r²SCAN gives B3 In1 P4 (P-4m2) a volumetric mass density of 3.876 g cm⁻³, a mean nearest-neighbor separation of 2.065 Å, an a of 3.376 Å, a lattice parameter c of 10.19 Å and an average first-shell bond length around the P site of 2.014 Å.

When NbSe2 (P63/mmc) is measured, the density is 6.28 g/cm³ and a = 3.449, c = 12.562 Å (2H). r2SCAN+rVV10 predicts that 2H-niobium(IV) selenide has a volumetric mass density of 6.175 g cm⁻³, a mean nearest-neighbor separation of 2.601 Å, an a of 3.464 Å, a lattice parameter c of 12.98 Å and a mean distance between the niobium site and the 6 closest atoms of 2.601 Å.

HSE gives Au1 Cl3 Cs2 K2 (P4/mmm) a volumetric mass density of 3.320 g cm⁻³, a mean nearest-neighbor separation of 3.431 Å, an a of 6.863 Å, a lattice parameter c of 6.876 Å, an average distance from K to its 6 nearest neighbors of 3.434 Å and an average distance from Cs to its 6 nearest neighbors of 3.434 Å.

r²SCAN predicts that In2GeS (I-42d) has a volumetric mass density of 4.991 g cm⁻³, a mean nearest-neighbor separation of 2.611 Å, an a of 6.010 Å, a lattice parameter c of 12.32 Å and an average distance from Ge to its 4 nearest neighbors of 2.597 Å.

r²SCAN predicts that Ba2 N4 Sn1 Zr1 (I-4) has a volumetric mass density of 5.851 g cm⁻³, a mean nearest-neighbor separation of 2.247 Å, an a of 6.040 Å, a lattice parameter c of 8.410 Å and a mean distance between the tin site and the 4 closest atoms of 2.078 Å.

r²SCAN predicts that C5 V1 W4 (P-6m2) has a volumetric mass density of 13.78 g cm⁻³, a mean nearest-neighbor separation of 2.174 Å, an a of 2.902 Å, a lattice parameter c of 13.98 Å and a mean distance between the vanadium site and the 6 closest atoms of 2.148 Å.

Measurements on MnO (P63mc) find a = 3.372, c = 5.386 Å (diffraction). Measurements on MnO (manganosite, Fm-3m) find a density of 5.36 g/cm³ (specific gravity of mineral). r²SCAN predicts that wurtzite manganese monoxide (remark: not the ground state) has a volumetric mass density of 4.354 g cm⁻³, a mean nearest-neighbor separation of 2.061 Å, an a of 3.425 Å, a lattice parameter c of 5.326 Å and a mean distance between the manganese site and the 4 closest atoms of 2.066 Å.

GGA-PBEsol predicts that Cd1 O5 Sn4 (I-4m2) has a volumetric mass density of 6.029 g cm⁻³, a mean nearest-neighbor separation of 2.202 Å, an a of 3.606 Å, a lattice parameter c of 28.26 Å and a mean distance between the tin site and the 4 closest atoms of 2.313 Å.